Simulation summary

Compound; Symmetry; Case; Method; Remark; Result; experiment
h-MgO; P6_3/mmc, #194; at a pressure of 4 GPa; r2SCAN; without LO-TO splitting; maximum zone-center phonon frequency (no LO-TO splitting) 573 cm^-1; MgO (rocksalt, Fm-3m) at ambient pressure: highest zone-centre phonon 396 cm⁻¹ (single crystal, 300 K, infrared spectroscopic ellipsometry)
In3GaSe3S; P3m1; -2.4% biaxial strain in the (0001) plane; PET-OMat-S+D3(BJ) (machine-learned potential); -; mean atomic volume 26.4 Å^3/atom; -